Calculated properties

Crystal & Symmetry & System & measured & Functional & Remark & Result \\
\hline
InSb & Pmmn & - & - & r2SCAN & - & electronic DOS in a window of about ±0.2 eV centered on the Fermi energy 0.585 states/eV per atom; average v$_F$ 8.044 10⁵ m/s \\
Ba2TiSnO6 & Pmm2 & -1% biaxial strain in the (001) plane & - & PBE & without LO-TO splitting & top zone-centre optical mode 690 cm-1 \\
YSc$_2$Ga$_2$N$_5$ & Imm2, no. 44 & ε_[001] = +0.8%, uniaxial & - & r2SCAN & - & V/N 11 A^3/atom \\
NiI$_2$ & - & free-standing 2D crystal & - & PBEsol & - & maximum site-projected spin moment 1.255 μ_B \\
CoAl$_2$ & P$\bar{3}$m1, no. 164 & - & - & MEAM (force field) & doubtful: it relaxed to a cell whose proportions differ from the given one's by over 8% & compression modulus 123 GPa \\
PbSi$_4$Ge$_5$ & R3m, no. 160 & - & - & MACE-MPA-0 (machine-learned potential) & - & V/N 24 A^3/atom \\
NbRu$_2$Al & P4/mmm, no. 123 & strained +2.25% in shear between [110] and [001] & - & revPBE & - & lowest ω$_{opt}$(Γ) (< 0 if imaginary) 149.1 cm-1 \\
In$_2$AlP$_2$As & Cm, no. 8 & ε_[010] = +2%, uniaxial & - & GW (G0W0 from PBE) & - & theoretical smallest valence-to-conduction band gap at the same k-point 1.559 eV \\
TiVO$_4$ & Imm2, no. 44 & - & - & revTPSS & - & net magnetization 0.2 μB/atom \\
Pt$_3$RhAl$_4$ & R3, no. 146 & - & - & PBE & - & electronic DOS in a window of about ±0.2 eV centered on the Fermi energy 0.465 states/eV per atom \\
BiSbSeTe2 & - & sheet & - & PBE & - & unit cell dimension a 4.293 Å; ⟨d$_{NN}$⟩ 3.003 Å; z$_{max}$ − z$_{min}$ of the atomic positions 7.359 Å \\
HfAl & P4/mmm, no. 123 & - & - & PBEsol & - & V/N 18 A^3/atom \\
O3-NaCrO2 & R-3m & - & - & r2SCAN & not the ground state & V/N 10 A^3/atom \\
tetragonal CaTiO$_3$ & - & - & CaTiO3 (Pnma): refractive index 2.35 (average index); CaTiO3 (perovskite, Pnma): electronic permittivity 6.3, size of the birefringence 0.017 (at 589 nm) & PBEsol & - & relative permittivity ε$_r$ (electronic contribution, averaged over directions) 6.360; n$_∞$ (orientational average) 2.522; birefringence Δn (n$_e$ − n$_o$) 0.012 \\
CuPt-type Ga$_{0.5}$In$_{0.5}$As & - & - & - & PBEsol+D3 & without LO-TO splitting & top zone-centre optical mode 253 cm-1 \\
Eu$_3$In$_3$Bi$_4$ & I$\bar{4}$3d, no. 220 & - & - & PBE+U & - & E$_{form}$ -0.4 eV per atom \\
CdZn6Se3Te4 & R3m & +1% biaxial strain in the (0001) plane & - & r2SCAN & - & V/N 27 A^3/atom \\
L10 NiCo & P4/mmm, no. 123 & - & - & PBEsol & without LO-TO splitting & top zone-centre optical mode 279 cm-1 \\
MnPtNi$_6$ & P4/mmm, no. 123 & - & - & LDA & - & net magnetization 0.8 μB/atom \\
ordered In$_{0.75}$Ga$_{0.25}$As$_{0.75}$Sb$_{0.25}$ & Amm2, no. 38 & - & - & MACE-MPA-0 (machine-learned potential) & - & E$_{form}$ -0.2 eV per atom \\
SrAl$_2$HfO$_6$ & P4/mmm, no. 123 & - & - & PBE & - & ρ 6.758 g cm⁻³; ⟨d$_{NN}$⟩ 1.991 Å; unit cell dimension a 3.709 Å; unit-cell parameter c 7.433 Å; mean bond length between the Hf site and its 12 nearest neighbours 2.510 Å \\
Pb5SSe4 & Immm & +3.6% uniaxial strain along [001] & - & mBJ & - & harmonic mean of the directional hole effective masses 0.175 m0 \\
InGa$_5$Sb$_2$As$_4$ & Pm, no. 6 & - & - & PET-OMAD-S (machine-learned potential) & - & elastic Debye temperature θ$_D$ 261.7 K \\
2H-ZnS & - & ε_[11$\bar{2}$0] = +0.8%, uniaxial & unstrained ZnS (F-43m): highest zone-centre phonon 278 cm⁻¹ (at 16 K, by Raman scattering) & LDA & without LO-TO splitting & top zone-centre optical mode 365 cm-1 \\